Calculated properties

Within GGA-PBEsol, CuPdV$_3$ (space group I4mm) is found to have a formation energy of -0.12 eV per atom.
Hf$_4$Rh$_5$Sc (space group P4/mmm) was studied in r²SCAN+SOC, where its density of states within about 0.2 eV of the Fermi level equals 0.819 states/eV per atom.
Within MS-PBEl, a (0001)-oriented surface of SnTe$_2$ (space group P$\bar{3}$m1) (11.4 Å slab) is found to have a density of states within about 0.2 eV of the Fermi level of 0.328 states/eV per atom.
$\mathrm{In_{Cr}}$ in β-Cr$_2$N (substituted fraction x = 1/18) was studied in optB88-vdW, where its density of states within about 0.4 eV of the Fermi level equals 1.063 states/eV per atom.
A (110)-oriented surface of Hf$_2$Ru (space group P4/mmm) (9.1 Å slab) was studied in GGA-PBEsol, where its density of states within about 0.2 eV of the Fermi level equals 0.730 states/eV per atom.
Within r²SCAN+SOC, a (101)-oriented surface of Au$_4$PtSc$_5$ (space group P4/mmm) (9.9 Å slab) (remark: doubtful: it includes the strain energy of another functional's geometry) is found to have a surface energy of 1.56 J/m².
Within r²SCAN, a (100)-oriented surface of AuBaMg (space group P4/nmm) (13.4 Å slab) (remark: doubtful) is found to have a density of states within about 0.2 eV of the Fermi level of 0.809 states/eV per atom.
Within r²SCAN, $\mathrm{Va_{Pd}}^{0}$ (site 1 of 2) in MgPd$_4$Pt (space group Cmmm) (36-atom simulation cell) is found to have a mean outward shift of the defect site's first shell of neighbours of -0.034 Å and a largest shift of a host atom of 0.089 Å.
Within r²SCAN+D3(BJ), $\mathrm{S_{I}}$ (1-fold site) in I$_4$Te (space group P$\bar{1}$) (substituted fraction x = 1/24) is found to have a theoretical widest gap near the Fermi level of 1.162 eV and a theoretical gap between filled and empty levels of 0.000 eV.
Within MACE-MPA-0 (machine-learned potential), Mn$_3$Ni$_{12}$Ta (space group P4/mmm) is found to have a formation energy of -0.19 eV per atom.
Within r²SCAN+rVV10, BaCu2Al3 (space group P6/mmm) is found to have a density of states within about 0.4 eV of the Fermi level of 0.343 states/eV per atom.
A (010)-oriented surface of Al$_2$In$_2$PSb$_3$ (space group Cm) (8.7 Å slab) was studied in HSE, where its mean distance to the nearest neighbour equals 2.554 Å, its distance between the film's outermost nuclei equals 7.435 Å and its shortest distance between two atoms equals 2.326 Å.
Within EAM (force field), CoPt2Cu (space group R3m) is found to have a shear modulus (Hill average) of 59.34 GPa, a Young's modulus (Hill average) of 161.4 GPa, an elastic constant C11 of 299.1 GPa, an elastic constant C12 of 163.4 GPa, an elastic constant C13 of 132.3 GPa and an elastic constant C33 of 284.0 GPa.
AlCCrHf (space group P$\bar{6}$m2) was studied in PBEsol+DMFT, where its largest lasting moment of a d shell in the paramagnet equals 1.013 μB and its largest instantaneous moment of a d shell equals 2.196 μB.
Within HSE, Cl$_2$Ni$_3$O$_{10}$Se$_4$ (space group C2/m) (remark: not the ground state) is found to have a lattice constant a of 7.351 Å, a lattice constant b of 13.87 Å, a lattice constant c of 5.801 Å and a β of the conventional cell of 107.6 °. As measured, it has a = 7.17, b = 13.7, c = 5.63 Å (powder, rotation electron diffraction, on the paper's own axes).
Within PET-OMAD-S (machine-learned potential), InPd$_3$Sn$_2$ (space group Cmcm) is found to have a lowest optical phonon at the zone centre (negative if imaginary) of 53.87 cm⁻¹.
$\mathrm{Ga_{Ti}}$ in Se$_4$TiZr (space group P2/m) (substituted fraction x = 1/4) was studied in rVV10, where its substitution energy equals 2.85 eV.
Within r²SCAN, $\mathrm{Mg_{In}}$ in TiAl3-type InPd$_3$ (space group I4/mmm) (substituted fraction x = 1/8) is found to have a density of states within about 0.4 eV of the Fermi level of 0.519 states/eV per atom.
Within GGA-PBEsol, FeRh2Al3 (space group P4/mmm) is found to have a density of states within about 0.2 eV of the Fermi level of 0.562 states/eV per atom.
Ga$_{12}$Mn (space group Im$\bar{3}$) was studied in GGA-PBEsol, where its volume equals 16.0 Å³ per atom.
Within LDA, a (10$\bar{1}$1)-oriented surface of In$_4$PdPt$_2$ (space group R$\bar{3}$m) (10.8 Å slab) (remark: doubtful: the k-mesh, or the interpolation on it, may be too coarse) is found to have a density of states within about 0.2 eV of the Fermi level of 0.414 states/eV per atom.
Within HSE, $\mathrm{Pd_{Ir}}$ (site 2 of 2) in CrIr$_6$V (space group P$\bar{6}$m2) (substituted fraction x = 1/18) is found to have a substitution energy of 0.89 eV.
VSn2TaSe8 (space group P2/m) was studied in HSE06+D3(BJ), where its largest spin moment on one atom equals 1.836 μB.
Within HISS+SOC, a sheet of Hf2ZrS4Se2 (space group Cm) (1 layer) is found to have an electron affinity of 4.91 eV.
Al$_5$Ni$_4$Ru (space group P4/m) was studied in MACE-MPA-0 (machine-learned potential), where its shear modulus (Hill average) equals 79.71 GPa, its Young's modulus (Hill average) equals 207.2 GPa, its elastic constant C11 equals 272.2 GPa, its elastic constant C12 equals 97.29 GPa, its elastic constant C13 equals 143.9 GPa and its elastic constant C33 equals 240.0 GPa.
The (010) surface of BeHg4Te5 (space group Cm) (6.7 Å film) was studied in HSE, where its mean distance to the nearest neighbour equals 2.639 Å, its distance between the film's outermost nuclei equals 5.026 Å and its shortest distance between two atoms equals 2.381 Å.
Within HSE12, Mo substituting for Bi in Ta3Bi2S6 (space group P63/mcm) (1 in 8) is found to have a density of states within about 0.4 eV of the Fermi level of 0.276 states/eV per atom, a spin polarisation near the Fermi level of 21.68 %, a net spin moment of the cell of 1.214 μB and a largest spin moment on one atom of 3.056 μB.
A (110)-oriented surface of S$_3$SnSr$_2$ (space group C2/c) (10.8 Å slab) was studied in PBEsol+D3(BJ), where its theoretical band gap equals 2.05 eV.
Within EAM (force field), FeNi$_7$ (space group P$\bar{6}$m2) is found to have an elastic constant C44 of 48.84 GPa and a Poisson's ratio (Hill average) of 0.309.
The (001) surface of Mg2La8In (space group C2/m) (15.2 Å film) was studied in GGA-PBEsol, where its work function equals 3.11 eV.
Within HSE, a (100)-oriented surface of Fe$_5$Ni$_7$ (space group C2/m) (5.3 Å slab) is found to have a theoretical band gap of 0.00 eV.
Within MGGAC, $\mathrm{Sb_{Si}}$ (next to 3 Co and 1 Ni) in CoHf$_2$NiSi$_2$ (space group R3m) (substituted fraction x = 1/8) is found to have a density of states within about 0.4 eV of the Fermi level of 0.528 states/eV per atom, a spin polarisation near the Fermi level of -45.80 %, a net spin moment of the cell of 2.93 μB and a largest spin moment on one atom of 1.011 μB.